Simulation summary

compound & symmetry & case & expt. & theory & remark & result \\
\hline
BaCoSiO₆ & No. 149 & - & - & r²SCAN & not the ground state & volume 12.9 Å³/atom \\
arsenic(III) fluoride (AsF₃) & No. 33 & - & - & r²SCAN+D3(BJ) & doubtful & lattice constant a 6.807 Å; lattice constant b 5.064 Å; lattice constant c 7.186 Å \\
LaLuY₂O₆ & No. 6 & - & - & SevenNet-l3i5 (machine-learned potential) & - & formation energy -3.49 eV/atom \\
TaMo₆ & No. 166 & (0001)-plane biaxial strain: +1% & - & MACE-MPA-0 (machine-learned potential) & - & lowest optical phonon at the zone centre (negative if imaginary) 146.3 cm⁻¹ \\
CsLiS & No. 129 & - & - & GGA-PBEsol & without LO-TO splitting & highest zone-center phonon frequency 385 cm-1 \\
Li₂RaGeSe₄ & No. 121 & (001)-plane biaxial strain: -1.6% & - & r²SCAN & - & computed smallest direct gap 1.886 eV \\
InGa₄P₃Sb₂ & No. 160 & (0001)-plane biaxial strain: +1.5% & - & GGA-PBEsol & without LO-TO splitting & highest zone-center phonon frequency 349 cm-1 \\
Cu₂Te₂S & No. 12 & (001)-plane biaxial strain: +1.5% & - & r²SCAN & - & longest distance from S to its first shell of neighbours 2.518 Å; strain normal to the (001) plane -2.087 % \\
Sr₂ThLi₂S₅ & No. 12 & - & - & HSE & - & formation energy -2.03 eV/atom \\
Ca₂PtSe & No. 123 & - & - & PBEsol on HSE06 bands+SOC & - & electron mobility at 300 K (mean over directions) 271.5 cm²/(V s); electron mobility at 300 K (in the basal plane) 327.4 cm²/(V s); electron mobility at 300 K (along c) 159.7 cm²/(V s) \\
Ba2SrCa & Pmmm & - & - & LDA & - & density of states within about 0.2 eV of the Fermi level 1.129 states/eV per atom; mean Fermi velocity 3.298 10⁵ m/s \\
Mg4HgS2Se3 & R3m & - & - & HSE & - & lowest optical phonon at the zone centre (negative if imaginary) 25.70 cm⁻¹ \\
Au5Cu & P4/mmm & - & - & r²SCAN & - & phonon-limited resistivity at 300 K 3.3 μΩ cm \\
CaIrCu & No. 74 & in the unit cell of CaIrPd & - & r²SCAN & - & electron-phonon coupling constant λ 0.766; electrons' mean free path at 300 K 4.034 nm \\
InAl₃P₂Sb₂ & No. 160 & - & - & PBEsol+D3(BJ)+SOC & - & hole mass (harmonic mean over directions) 0.199 m_e; shear modulus (Hill average) 32.11 GPa; Young's modulus (Hill average) 83.01 GPa; elastic constant C11 116.0 GPa; elastic constant C12 44.44 GPa \\
tellurium (Te) & No. 152 & [0001], [1-100] shear strain component = +1.5% & - & PET-OMat-S (machine-learned potential) & - & lowest optical phonon at the zone centre (negative if imaginary) 74.20 cm⁻¹ \\
CsAuMgTe₂ & No. 67 & - & - & GGA-PBEsol & without LO-TO splitting & highest zone-center phonon frequency 282 cm-1 \\
Nb₃MoAl₂C₂ & No. 156 & - & - & TM & - & density of states within about 0.2 eV of the Fermi level 0.385 states/eV per atom \\
IrPt₅Ni₃ & No. 157 & - & - & PET-OMat-S (machine-learned potential) & - & shear modulus (Hill average) 89.92 GPa; Young's modulus (Hill average) 238.6 GPa; elastic constant C11 385.4 GPa; elastic constant C12 176.7 GPa; elastic constant C13 151.6 GPa; elastic constant C33 344.8 GPa \\
spinel CdIn2O4 & Fd-3m & +1% biaxial strain in the (110) plane & - & GGA-PBEsol & - & lowest optical phonon at the zone centre (negative if imaginary) 80.37 cm⁻¹ \\
Mg₄SnTe₅ & No. 139 & - & - & r²SCAN & - & computed band gap 0.00 eV \\
Ca₂Au₃Si & No. 25 & - & - & rMS-RPBEl & - & computed band gap 0.00 eV \\
Ti₂CCl₂ MXene & - & - & - & HISS & - & computed band gap 0.00 eV \\
SnS & Cmc21 & -4.5% biaxial strain in the (001) plane, other dimensions held & unstrained SnS (orthorhombic, Pnma): band gap = 1.09 eV (300 K, direct) & LDA (VWN) & - & computed band gap 0.53 eV \\
Rb₂NaHgF₆ & No. 225 & - & - & HSE & - & formation energy -2.12 eV/atom \\
Rh4NiAu & P4/mmm & - & - & HISS & - & density of states within about 0.2 eV of the Fermi level 0.830 states/eV per atom \\
SrPb₂Bi & No. 123 & (110)-plane biaxial strain: -0.8% & - & OFR2 & - & volume 30.5 Å³/atom \\
wurtz-kesterite copper zinc silicon sulfide & - & - & - & r²SCAN & - & shortest distance from Zn to its first shell of neighbours 2.318 Å; longest distance from Zn to its first shell of neighbours 2.342 Å \\
thorianite (thoria) & - & -2.25% axial strain in the [111] direction & unstrained ThO2 (Fm-3m): thermal conductivity = 10 W/(m K), thermal conductivity = 13 W/(m K) (300 K), thermal conductivity = 14 W/(m K) (300 K) & PET-MAD-S 1.6+D3(BJ) (machine-learned potential) & - & mean lattice thermal conductivity at 300 K 13.59 W/(m K); lattice thermal conductivity across the c axis at 300 K 12.80 W/(m K); lattice thermal conductivity along the c axis at 300 K 15.17 W/(m K); mean lattice thermal conductivity at 300 K with a single isotope of each element 13.60 W/(m K) \\
BiAs2PS6 & Pm & - & - & r²SCAN+D3(BJ) & - & density 4.298 g/cm³; mean distance to the nearest neighbour 2.347 Å; lattice constant a 11.26 Å; lattice constant b 3.632 Å; lattice constant c 11.43 Å; β of the conventional cell 105.8 ° \\
Al₄O₄I₃Br & No. 8 & - & - & HSE06+D3(BJ) & - & mean electron effective mass 0.54 m_e \\
Si₂CGe & No. 25 & -0.75% axial strain in the [010] direction & - & GFN1-xTB (tight binding) & - & computed band gap 0.00 eV \\